| formula | space group | case | method | remark | volume [Å³/atom] | measured |
|---|---|---|---|---|---|---|
| NbIrCo | P6_3/mmc, #194 | - | hybrid DFT (HSE06) | - | 13.6 | - |
| Ca2LaNbO6 | R3, #146 | +1% biaxial strain in the (0001) plane | r2SCAN+rVV10 | - | 14.4 | - |
| BSeF | R3m, #160 | - | DFT (LDA) | - | 15.1 | - |
| CO2 | C2/c, #15 | - | r2SCAN+D3(BJ) | doubtful | 15.2 | CO2 (Pa-3): volume = 14.82 Å³/atom (150 K, diffraction) |
| double perovskite Cs2NaScBr6 | - | - | DFT (r2SCAN) | - | 34.1 | - |
| Au2HgSiS2Se2 | Fmm2, #42 | - | hybrid DFT (HSE06) | - | 23.7 | - |
| La4Y2O9 | P-3m1, #164 | - | MACE-MPA-0 (machine-learned potential) | - | 15.6 | - |
| PbGe3 | C2/m, #12 | - | DFT (LDA) | - | 25.4 | - |
| Zn2SnSe4 | I-4, #82 | - | MACE-MPA-0 (machine-learned potential) | - | 26.8 | - |
| LuCu4In | F-43m, #216 | +2.4% biaxial strain in the (001) plane | OFR2 | - | 15.1 | - |
| CoRu3Pd4Si4 | I-42m, #121 | - | hybrid DFT (HSE06) | doubtful | 14.1 | - |
| TiTaNb | I4mm, #107 | - | DFT-PBEsol | - | 17.2 | - |
| TaNb2C2 | P4/mbm, #127 | - | r2SCAN+SOC | - | 12.1 | - |
| La6As3P | Cm | +1% uniaxial strain along [100] | DFT (r2SCAN) | - | 33.8 | - |
| ScZr2PdCu2Al3 | Amm2 | - | DFT-PBEsol | - | 16.6 | - |
| Pb5Se7 | C2/m, #12 | - | SOGGA11 | - | 27.7 | - |
| Co2MnSn | Fm-3m, #225 | - | DFT-PBEsol | - | 12.8 | volume = 13.57 Å³/atom (diffraction) |
| Mg2SnGeO6 | R3, #146 | - | hybrid DFT (HSE06) | - | 10.4 | - |
| NaNbS2 | P-6m2, #187 | - | HSE03 | - | 17.7 | NaNbS2 (P63/mmc): volume = 17.81 Å³/atom (diffraction) |
| K2BaTa2O7 | I4/mmm, #139 | at 8 GPa | MACE-MPA-0 (machine-learned potential) | - | 14.3 | - |
| TaNbW2C3 | R3m, #160 | - | r2SCAN+SOC | - | 11.8 | - |
| Nb2Pd | P4/nmm, #129 | - | DFT-PBEsol | - | 16.6 | - |
| KMgPCl6 | P312, #149 | +1.2% biaxial strain in the (10-10) plane | DFT (r2SCAN) | - | 27.7 | - |
| LiYS2 | I41/amd | -0.8% biaxial strain in the (001) plane | DFT (r2SCAN) | - | 20.4 | - |